Simulation summary

crystal & symmetry & system & lab value & functional & remark & result \\
\hline
MgCu2F6 & P-31m & - & - & GGA-PBEsol & - & calculated band gap 0.00 eV \\
CaNiBr6 & R-3 & - & - & SCAN+rVV10 & doubtful & mean electron effective mass 2.21 m_e \\
beta-TeO3 & - & -1.6% uniaxial strain along [0001] & unstrained TeO3 (R-3c): band gap = 3.1 eV (reanalysis of a published diffuse reflectance spectrum) & DFT-LDA & - & calculated band gap 1.58 eV \\
Ca2Ta2Ni11Pd & I4/mmm & - & - & r²SCAN & - & lattice constant a 5.336 Å; lattice constant c 14.81 Å; density 9.400 g/cm³; mean distance to the nearest neighbour 2.568 Å \\
ScMn2 & Fd-3m & - & - & MACE-MPA-0 (machine-learned potential) & - & volume 14.2 Å³/atom \\
6H-SiC & P63mc & started as P63mc & SiC (cubic, F-43m): smallest direct gap = 6.0 eV (300 K) & QSGW & - & calculated smallest direct gap 4.510 eV \\
LaAgW2O8 & I-4 & +1% uniaxial strain along [110] & - & GGA-PBEsol & - & energy relative to the unstrained cell 0.216 meV/atom; uniaxial stress, positive in tension 0.637 GPa \\
MgCdZnHgTe4 & Pmm2 & - & - & GGA-PBEsol & - & formation energy -0.41 eV/atom \\